DFT results

Eu$_{4}$MgSr (space group P4/mmm, no. 123)
functional: HISS
DOS near E$_{F}$ (about ±0.2 eV): 0.824 states/eV per atom
electron spin polarization in an energy window around E$_{F}$: 11.15 %
maximum local spin moment: 7.302 μB

C$_{6}$Ge$_{3}$Pb (space group R3m, no. 160)
functional: r²SCAN+rVV10
DOS near E$_{F}$ (about ±0.2 eV): 0.108 states/eV per atom

B2 NiAl (space group Pm-3m)
functional: DFT-LDA
DOS near E$_{F}$ (about ±0.2 eV): 0.404 states/eV per atom
mean carrier speed at the Fermi energy: 7.536 10⁵ m/s

AlCuPt$_{2}$ (space group P4/mmm, no. 123)
functional: HSE06 hybrid DFT
DOS near E$_{F}$ (about ±0.2 eV): 0.155 states/eV per atom
mean carrier speed at the Fermi energy: 8.205 10⁵ m/s

Co$_{4}$Mo$_{2}$TaTi (space group P$\bar{4}$m2, no. 115)
functional: DFT (PBEsol)
DOS near E$_{F}$ (about ±0.2 eV): 0.996 states/eV per atom

YHf4Co5 (space group P4/mmm)
functional: r²SCAN+rVV10
DOS near E$_{F}$ (about ±0.2 eV): 0.903 states/eV per atom

dicobalt boride (space group I4/mcm, no. 140), at a pressure of 7.5 GPa
functional: AM05
DOS near E$_{F}$ (about ±0.2 eV): 1.051 states/eV per atom
electron spin polarization in an energy window around E$_{F}$: -50.41 %
maximum local spin moment: 0.923 μB
measured: Co2B (tetragonal I4/mcm) at ambient pressure: ordered moment = 0.76 μB (for Co, magnetization)

palladium silicide (space group P$\bar{6}$2m, no. 189), +1.5% axial strain in the [11$\bar{2}$0] direction
functional: HSE06 hybrid DFT
DOS near E$_{F}$ (about ±0.2 eV): 0.162 states/eV per atom
strain energy: 0.943 meV atom⁻¹
uniaxial stress (+ tensile, − compressive): 1.442 GPa

Ba$_{2}$O$_{6}$PbSn (space group P4/mmm, no. 123)
functional: r²SCAN+rVV10
DOS near E$_{F}$ (about ±0.2 eV): 0.049 states/eV per atom

GePtTa (space group P2$_{1}$/m, no. 11)
functional: HISS+SOC
DOS near E$_{F}$ (about ±0.2 eV): 0.262 states/eV per atom

La4Rh4InGa (space group C2/m)
functional: DFT (PBEsol)
DOS near E$_{F}$ (about ±0.2 eV): 0.784 states/eV per atom

As$_{2}$In$_{4}$NSb (space group R3m, no. 160), uniaxially strained by -3% along [0001], zero transverse strain
functional: DFT (PBEsol)
DOS near E$_{F}$ (about ±0.2 eV): 0.121 states/eV per atom
strain energy: 9.389 meV atom⁻¹
uniaxial stress (+ tensile, − compressive): -3.725 GPa

BaCu$_{2}$Pb$_{2}$Y (space group P$\bar{3}$m1, no. 164)
functional: DFT (PBEsol)
DOS near E$_{F}$ (about ±0.2 eV): 0.458 states/eV per atom

Cu$_{2}$InPd$_{4}$Y (space group R$\bar{3}$m, no. 166)
functional: DFT-LDA
remark: doubtful
DOS near E$_{F}$ (about ±0.2 eV): 0.462 states/eV per atom

PtSeTe (space group C2/m, no. 12)
functional: HSE06 hybrid DFT
DOS near E$_{F}$ (about ±0.2 eV): 0.268 states/eV per atom

MoO$_{5}$Rh (space group Amm2, no. 38), at a pressure of 2 GPa
functional: LAK
DOS near E$_{F}$ (about ±0.2 eV): 0.302 states/eV per atom

CoMoTi$_{4}$ (space group Cmmm, no. 65)
functional: r2SCAN meta-GGA
DOS near E$_{F}$ (about ±0.2 eV): 1.335 states/eV per atom
G$_{VRH}$: 53.63 GPa
Young's modulus (Voigt–Reuss–Hill average): 143.6 GPa
ν$_{VRH}$: 0.339
polycrystalline P-wave velocity: 5.896 km s⁻¹
polycrystalline transverse sound velocity: 2.913 km s⁻¹

Ti2TaCu (space group I4/mmm)
functional: r2SCAN meta-GGA
DOS near E$_{F}$ (about ±0.2 eV): 0.780 states/eV per atom

Hg$_{3}$N$_{4}$W (space group I$\bar{4}$2m, no. 121)
functional: DFT-LDA
DOS near E$_{F}$ (about ±0.2 eV): 0.099 states/eV per atom

CuSe$_{2}$Sr (space group P4/mmm, no. 123)
functional: DFT (PBEsol)
DOS near E$_{F}$ (about ±0.2 eV): 0.292 states/eV per atom
mean carrier speed at the Fermi energy: 7.358 10⁵ m/s

Pd4In (space group Imma)
functional: HSE03
DOS near E$_{F}$ (about ±0.2 eV): 0.462 states/eV per atom

Ca$_{2}$Ge$_{3}$InIr$_{4}$ (space group P$\bar{4}$m2, no. 115)
functional: BLYP
DOS near E$_{F}$ (about ±0.2 eV): 0.437 states/eV per atom

CoPd$_{5}$ (space group Cmmm, no. 65), at a pressure of 7.5 GPa
functional: DFT (PBEsol)
DOS near E$_{F}$ (about ±0.2 eV): 1.374 states/eV per atom
electron spin polarization in an energy window around E$_{F}$: -51.36 %
maximum local spin moment: 2.073 μB

Mn3Si (space group P63/mmc)
functional: DFT (PBEsol)
remark: not the ground state
DOS near E$_{F}$ (about ±0.2 eV): 1.391 states/eV per atom
electron spin polarization in an energy window around E$_{F}$: 44.25 %
maximum local spin moment: 1.307 μB
MCA energy (positive for easy-axis anisotropy): -0.134 meV atom⁻¹
MCA energy density (+ easy axis, − easy plane): -1.964 MJ/m³
orbital moment of the most magnetic element: 0.014 μB
measured: Mn3Si (Fm-3m): ordered moment = 0.19 μB (single crystal, for Mn, single-crystal neutron diffraction)

InNi$_{3}$ (space group Pm$\bar{3}$m, no. 221), under +3.6% shear between [110] and [001]
functional: DFT-LDA
DOS near E$_{F}$ (about ±0.2 eV): 1.081 states/eV per atom
mean carrier speed at the Fermi energy: 2.276 10⁵ m/s
electron spin polarization in an energy window around E$_{F}$: -40.77 %
maximum local spin moment: 0.206 μB
strain energy: 5.489 meV atom⁻¹
shearing stress: 3.998 GPa

AuNiSb$_{4}$ (space group P4/mmm, no. 123)
functional: DFT (PBEsol)
DOS near E$_{F}$ (about ±0.2 eV): 0.387 states/eV per atom

SnSr$_{2}$Te$_{5}$ (space group Cm, no. 8)
functional: r2SCAN meta-GGA
DOS near E$_{F}$ (about ±0.2 eV): 0.095 states/eV per atom

Mn$_{3}$TaZr$_{2}$ (space group P4/mmm, no. 123)
functional: r2SCAN meta-GGA
DOS near E$_{F}$ (about ±0.2 eV): 1.153 states/eV per atom
maximum local spin moment: 2.975 μB

GaY$_{4}$Zn$_{3}$ (space group R$\bar{3}$m, no. 166), at a pressure of 3 GPa
functional: r2SCAN meta-GGA
DOS near E$_{F}$ (about ±0.2 eV): 0.778 states/eV per atom

CCr$_{2}$N$_{2}$Ta (space group P3m1, no. 156)
functional: r2SCAN meta-GGA
DOS near E$_{F}$ (about ±0.2 eV): 0.353 states/eV per atom

Au$_{3}$Ti$_{2}$ (space group Cmcm, no. 63)
functional: r2SCAN meta-GGA
DOS near E$_{F}$ (about ±0.2 eV): 0.495 states/eV per atom
electron spin polarization in an energy window around E$_{F}$: 21.82 %
maximum local spin moment: 0.833 μB

Ca$_{2}$N$_{5}$W$_{2}$ (space group C2/m, no. 12), under +1.5% shear between [010] and [001]
functional: vdW-DF-cx
DOS near E$_{F}$ (about ±0.2 eV): 0.181 states/eV per atom